DFT results

According to revPBE, the (001) surface of rutile SnO2 [P42/mnm] (4.8 Å film) has an ionization energy of 5.82 eV. As measured, SnO2 (rutile, P42/mnm) has an ionisation energy of 8.5 eV. At the GGA-PBE level, Ga substituting for Si in hafnium silicate [Cmmm, no. 65] (substituted fraction x = 1/4) (remark: doubtful: it includes the strain energy of another functional's geometry) shows a substitution energy of 2.88 eV. According to r2SCAN meta-GGA, Tl substituting for Cd in yttrium cadmium sulfide (Y2CdS4) [I4_1/amd, no. 141] (substituted fraction x = 1/4) has a lattice constant a of 8.006 Å, a lattice constant c of 11.28 Å, a mean distance from the doped site to its 4 nearest neighbours of 2.701 Å and a change in volume per atom of 1.627 %. At the DFT-LDA level, a neutral H interstitial in hafnium titanium telluride (HfTiTe4) [P-3m1, no. 164] (24 atoms per supercell) shows a density of states within about 0.4 eV of the Fermi level of 0.434 states/eV per atom. According to GGA-PBE, intermetallic RuCu2Al6 [P-3m1, no. 164] has a volume of 16.6 Å³/atom. According to GGA-PBEsol, the intermetallic AuCuSn2 (001) surface [Pnnm, no. 58] (film 6.5 angstroms in thickness) has a density of states within about 0.2 eV of the Fermi level of 0.706 states/eV per atom. At the GGA-PBE level, the (110) surface of PdNiGeSi [Pmm2] (9.4 Å film) shows a calculated band gap of 0.00 eV. At the RPBE level, the (100) surface plane of hafnium tin sulfide (HfSnS4) [P2_1, no. 4] (film 12.4 angstroms in thickness) (remark: doubtful: it includes the strain energy of another functional's geometry) shows a surface energy of 0.20 J/m2. At the HSE06 hybrid DFT level, rock-salt NaBr [Fm-3m] shows a calculated band gap of 5.44 eV. Experimentally, it has a band gap of 7.5 eV (NaCl structure). According to LAK, hafnium tungsten carbide (HfWC) [P3m1, no. 156] has a density of states within about 0.4 eV of the Fermi level of 0.260 states/eV per atom. According to r2SCAN meta-GGA, the magnesium metagermanate (001) surface [C2/m, no. 12] (film 17.2 angstroms in thickness) has an electron affinity of 4.63 eV. At the DFT-LDA level, the BSbO4 (110) surface [I4_1/amd, no. 141] (film 8.9 angstroms in thickness) (remark: doubtful: it includes the strain energy of another functional's geometry) shows a surface energy of 1.59 J/m2. According to HSE06@PBE, β-gallium(II) sulfide has a calculated smallest direct gap of 2.544 eV. In experiments on it, the smallest direct gap is 2.92 eV (modulated reflectance at room temperature). According to GGA-PBE, a neutral vacancy on the Au sublattice (site 1 of 3) in intermetallic BaTaAu4Al4 [P4mm, no. 99] (30 atoms per supercell) has a mean outward shift of the defect site's first shell of neighbours of -0.550 Å and a largest shift of a host atom of 1.015 Å. At the HSE03 level, the AgAlSSe (010) surface [Cc, no. 9] (film 4.2 angstroms in thickness) shows an electron affinity of 3.27 eV. According to GGA-PBEsol, Ag substituting for Pd in intermetallic Pd2Al3 [C2/m, no. 12] (-1.5% biaxial strain in the (11-20) plane, 1/12 doping) has a substitution energy of 1.73 eV. According to GGA-PBE, sodium lithium manganese chloride (Na4Li2MnCl8) [I4/mmm, no. 139] has a largest spin moment on one atom of 4.374 μB. At the r²SCAN+D3(BJ)-ATM level, the (100) surface of ThGaSi [I-4m2] (8.3 Å film) shows a density of states within about 0.2 eV of the Fermi level of 0.569 states/eV per atom. At the GGA-PBE level, the (110) surface of rock-salt InN [Fm-3m] (9.8 Å film) shows a surface energy of 1.36 J/m2. According to r2SCAN meta-GGA, a neutral Nb vacancy (site 2 of 2) in HfTa2Nb2C5 [Cm] (30-atom cell) has a density of states within about 0.4 eV of the Fermi level of 0.251 states/eV per atom. At the r2SCAN meta-GGA level, Hg substituting for In (next to 1 As and 3 Sb) in In2AlGaSb3As [P1, no. 1] (substituted fraction x = 1/8) shows a lattice constant a of 4.382 Å, a lattice constant b of 7.644 Å, a lattice constant c of 7.645 Å, a mean distance from the doped site to its 4 nearest neighbours of 2.739 Å and a change in volume per atom of -0.351 %. At the r2SCAN meta-GGA level, a neutral vacancy on the K sublattice in B2 potassium bromide (32-atom supercell, K-rich conditions) shows a formation energy of 4.55 eV. At the PBE+D3(BJ) level, I substituting for Se (site 2 of 2) in Al4TeSe2S [P3m1, no. 156] (substituted fraction x = 1/8) shows a substitution energy of 1.09 eV. At the PET-OMAD-S (machine-learned potential) level, the hexagonal Laves phase zirconium dialuminide (10-10) surface (film 9.1 angstroms in thickness) shows a surface energy of 1.75 J/m2. At the DFT-LDA level, Co substituting for Cr in tungsten chromium silicide (WCrSi4) [C2/m, no. 12] (substituted fraction x = 1/6) shows a density of states within about 0.4 eV of the Fermi level of 0.218 states/eV per atom. At the GGA-PBEsol level, a neutral P vacancy in In4As3P [P-43m] (32-atom cell, from the pure elements) shows a formation energy of 2.59 eV. At the GGA-PBE level, the (001) surface of TaNO [C2/m] (12.8 Å film) shows a calculated smallest direct gap of 1.884 eV. In the lab, bulk TaNO (C2/m) shows a smallest direct gap of 2.59 eV (powder, optical). At the r²SCAN+D3(BJ) level, Cr substituting for Mo (site 1 of 4) in Mo4S7Se [Cm, no. 8] (with 12.5% chromium) (remark: doubtful) shows a lattice constant a of 25.39 Å, a lattice constant b of 3.171 Å, a lattice constant c of 5.490 Å, a mean distance from the doped site to its 6 nearest neighbours of 2.326 Å and a change in volume per atom of -1.118 %. At the EAM (force field) level, the intermetallic CoCu (100) surface [C2/m, no. 12] (film 8.1 angstroms in thickness) shows a surface energy of 1.71 J/m2. At the GGA-PBE level, diamond-cubic Ge [Fd-3m] shows a lattice constant a of 5.762 Å, a density of 5.044 g/cm³, a mean distance to the nearest neighbour of 2.495 Å and a mean distance from Ge to its 4 nearest neighbours of 2.495 Å. In the lab, it shows a = 5.66 Å (298 K) and a density of 5.323 g/cm³ (at STP). At the DFT-LDA level, a free-standing 2D crystal of Hf2Zr2S5Se3 [Cm, no. 8] (thickness of 2 layers) shows a hole mass (harmonic mean over directions) of 0.173 m_e. At the GGA-PBEsol level, Si7Ge [P-43m, no. 215] shows a density of 2.746 g/cm³, a mean distance to the nearest neighbour of 2.361 Å, a lattice constant a of 5.460 Å, a mean distance from Ge to its 4 nearest neighbours of 2.388 Å and a mean distance from Si to its 4 nearest neighbours of 2.361 Å.